## ClTe₂ThTl (P-1), Se substitutional on Cl (Se_Cl), sublattice concentration 1/6
B3PW91 results
theoretical largest Eg near the Fermi energy: 1.549 eV
maximum local spin moment: 0.317 μB

## ilmenite-type magnesium titanate, Be substitutional on Mg (Be_Mg), sublattice concentration 1/8
HSE results
theoretical largest Eg near the Fermi energy: 5.159 eV
theoretical HOMO-LUMO energy gap ΔEHL: 5.159 eV
lab value: undoped MgTiO3 (geikielite, R-3): band gap 3.7 eV

## Al₂CaMg₂N₄ (Cm)
HSE results
theoretical largest Eg near the Fermi energy: 3.420 eV
theoretical HOMO-LUMO energy gap ΔEHL: 3.420 eV

## Al₃Ga₄N₇ (Cm)
TM results
theoretical largest Eg near the Fermi energy: 2.689 eV
theoretical HOMO-LUMO energy gap ΔEHL: 2.689 eV

## delafossite CuGaO2 (R-3m), S substituting for O, 5.56% S
r²SCAN results
theoretical largest Eg near the Fermi energy: 1.284 eV
theoretical HOMO-LUMO energy gap ΔEHL: 1.284 eV
lab value: undoped CuGaO2 (R-3m): band gap 2.55 eV (powder, optical absorption)

## GeO₂ (germanium dioxide) (Pnma)
TPSS results
theoretical largest Eg near the Fermi energy: 3.183 eV
theoretical HOMO-LUMO energy gap ΔEHL: 3.183 eV
lab value: GeO2 (rutile, P42/mnm): band gap 4.6 eV (single crystal, spectroscopic ellipsometry)

## Li2SnS3 (C2/c), neutral Sn-on-S antisite (site 2 of 3), 24-atom cell
HSE results
theoretical largest Eg near the Fermi energy: 0.945 eV
theoretical HOMO-LUMO energy gap ΔEHL: 0.945 eV
lab value: undoped Li2SnS3 (monoclinic, C2/c): band gap 2.38 eV

## Ag2H2OFI (P21)
GW (G0W0@r2SCAN) results
theoretical largest Eg near the Fermi energy: 2.493 eV
theoretical HOMO-LUMO energy gap ΔEHL: 2.493 eV